Computed values

Formula & Space group & System & observed & Functional & Remark & Result \\
\hline
tungsten digermanide & I4/mmm, no. 139 & +0.75% [001] uniaxial strain & - & PW91 & - & average DOS within approximately ±0.2 eV of the Fermi level 0.294 states/eV per atom; mean carrier speed at the Fermi energy 4.699 10⁵ m/s \\
PtWSe$_{4}$ & P3m1, no. 156 & - & - & vdW-DF-C09 & - & volume per atom 20.9 A^3/atom \\
wurtzite SiGe & - & +3% biaxial strain in (0001), no Poisson relaxation & Si0.5Ge0.5 (diamond-type random alloy, Fd-3m): highest zone-centre phonon 490 cm⁻¹ (film, 300 K, Raman scattering) & Tersoff (force field) & without LO-TO splitting & highest-frequency Γ mode without LO–TO splitting 423 1/cm \\
Hf3GeO8 & P-43m & - & - & GGA-PBEsol & - & volume per atom 10.5 A^3/atom \\
Zr$_{2}$CaSrO$_{6}$ & P4/mmm, no. 123 & - & - & GGA-PBEsol & without LO-TO splitting & highest-frequency Γ mode without LO–TO splitting 803 1/cm \\
Cu$_{3}$Au & R-3m, no. 166 & - & Cu3Au (Pm-3m): volume 13.08 Å³/atom (diffraction) & PET-OMat-S (machine-learned potential) & - & volume per atom 13.7 A^3/atom \\
NbSn3S8 & R-3m & - & - & BLYP & - & softest optical mode frequency at q = 0 (negative if unstable) -85.53 1/cm \\
Hf$_{2}$CaSnO$_{6}$ & Amm2, no. 38 & - & - & DFT-LDA & without LO-TO splitting & highest-frequency Γ mode without LO–TO splitting 821 1/cm \\
hexagonal gallium(II) sulfide & - & under biaxial strain of +3% in the (0001) plane & - & vdW-DF-C09 & - & softest optical mode frequency at q = 0 (negative if unstable) 28.39 1/cm \\
GeSiO$_{4}$ & Cc, no. 9 & - & - & r²SCAN & - & conduction-band effective mass 0.51 m₀ \\
gamma-indium(III) sulfide & P-3m1, no. 164 & +2% biaxial strain in (0001), no Poisson relaxation & - & PBE+D3(BJ) & - & softest optical mode frequency at q = 0 (negative if unstable) -105.9 1/cm \\
MnRhAsBi & P3m1, no. 156 & - & - & GGA-PBEsol & - & average DOS within approximately ±0.2 eV of the Fermi level 0.641 states/eV per atom; mean carrier speed at the Fermi energy 4.191 10⁵ m/s; spin polarization P close to the Fermi level -0.80 %; maximum local spin moment 3.591 μB \\
orthorhombic platinum silicide & - & - & volume 14.95 Å³/atom (diffraction) & rev-vdW-DF2 & - & volume per atom 15.3 A^3/atom \\
Zr$_{3}$HfO$_{8}$ & C222, no. 21 & - & - & r²SCAN & doubtful: it includes the strain energy of another functional's geometry & ΔE$_{f}$ -3.78 eV per atom \\
Co2AgCu & P-6m2 & - & - & WC & - & average DOS within approximately ±0.2 eV of the Fermi level 1.030 states/eV per atom; mean carrier speed at the Fermi energy 3.077 10⁵ m/s; spin polarization P close to the Fermi level -70.56 %; maximum local spin moment 1.773 μB \\
Al$_{4}$ZrBaGe$_{4}$ & P2/m, no. 10 & under biaxial strain of -0.5% in the (001) plane & - & PET-OMAD-S (machine-learned potential) & - & volume per atom 21.1 A^3/atom \\
BiAgLi$_{2}$ & Cmcm, no. 63 & - & BiAgLi2 (F-43m): volume 19.10 Å³/atom (diffraction) & PBEsol+D3 & - & volume per atom 19.7 A^3/atom \\
VWP$_{2}$Cl$_{2}$ & P-6m2, no. 187 & - & - & rev-vdW-DF2 & - & crystallographic density D$_{x}$ 6.104 g/cm^3; mean nearest-neighbour distance 2.490 Å; a-axis length 2.952 Å; cell length c 13.25 Å; average V-site bond length (6 nearest neighbors) 2.454 Å \\
Sn$_{2}$Ge$_{3}$Si$_{3}$ & Cm, no. 8 & +1% [100] uniaxial strain & - & r²SCAN & - & average DOS within approximately ±0.2 eV of the Fermi level 0.020 states/eV per atom \\
SrBa2F6 & P-3m1 & +3.38% shear strain between [0001] and [11-20] & - & optB88-vdW & doubtful: it includes the strain energy of another functional's geometry & E$_{strain}$ 1.929 meV atom⁻¹ \\
Bi$_{4}$Au$_{2}$YLa & P4mm, no. 99 & - & - & SCAN & doubtful: it includes the strain energy of another functional's geometry & ΔE$_{f}$ -0.67 eV per atom \\
Ga$_{2}$In$_{2}$SSe$_{3}$ & P3m1, no. 156 & under biaxial strain of -3% in the (0001) plane & - & PBE+D3(BJ) & - & strain along the (0001) plane normal 1.692 % \\
Ga$_{4}$PAs$_{3}$ & Pc, no. 7 & - & GaP0.25As0.75 (alloy, F-43m): electron mass 0.15 m_e (5.7e+18 carriers per cm³, 300 K, n-type, reflectivity and Faraday rotation) & r²SCAN & - & conduction-band effective mass 0.08 m₀ \\
FePb$_{2}$Tl$_{2}$O$_{6}$ & I4/mmm, no. 139 & - & - & vdW-DF-cx & - & magnetization M 0.32 Bohr magnetons per atom \\